Computed values

Task: estimate the DFT-PBEsol result for YAlO3 (R32) (+2.4% uniaxial strain along [1-100]) (remark: doubtful).
Answer: hole mass (harmonic mean over directions) 1.692 m_e

Q: What does optB88-vdW give for ordered In₀.₅Al₀.₅As (P3̄m1)?
A: The volume is 22.1 Å³/atom.

Q: What does DFT-PBEsol give for OsC₂ (Pmmn) (fixed OsB₂ cell)?
A: The density of states within about 0.4 eV of the Fermi level is 0.326 states/eV per atom.

Task: estimate the PET-OMAD-S (machine-learned potential) result for InGaO₃ (R3̄).
Answer: volume 11.2 Å³/atom
Measurements on InGaO3 (P63/mmc) find a volume of 11.42 Å³/atom (diffraction).